Li4CaB2O6 (Pnnm), +3% biaxial strain in the (100) plane by DFT-PBE → average volume per atom 10.6 A^3/atom
trigonal Te, biaxial ε_∥ = -0.5%, (10-10) plane by PBE+D3(BJ) → average volume per atom 31.6 A^3/atom [expt.: unstrained Te (P3121): volume = 34.00 Å³/atom (diffraction)]
InGaAsSb (R3m), biaxial ε_∥ = -1.5%, (0001) plane by DFT-PBE → average volume per atom 29.4 A^3/atom
Ga4PAs2Sb (Pm), biaxial ε_∥ = -1.5%, (100) plane by DFT-PBEsol → average volume per atom 22.9 A^3/atom
LaYAl2O6 (I-42m), -3% uniaxial strain along [001] by DFT (r2SCAN) → average volume per atom 10.4 A^3/atom
In2Ga3N5 (R3m), biaxial ε_∥ = +2%, (0001) plane by SevenNet-l3i5+D3(BJ) (machine-learned potential) → average volume per atom 13.6 A^3/atom
Bi5SbSe6 (P3m1) by PBE+D3(BJ) → average volume per atom 28.7 A^3/atom
Au9Ag2CuIn3 (P3m1) by MACE-MPA-0 (machine-learned potential) → average volume per atom 21.0 A^3/atom
WMo (P2/m), biaxial ε_∥ = +2%, (001) plane by EAM (force field) → average volume per atom 16.2 A^3/atom
SnSi3O8 (P3), at a pressure of 1.5 GPa by rigid-ion Morse (force field) → average volume per atom 18.1 A^3/atom
Hg5S3SeTe (Imm2) by rSCAN → average volume per atom 28.6 A^3/atom
Sn3SiGe4 (P3m1) by DFT-PBE → average volume per atom 27.8 A^3/atom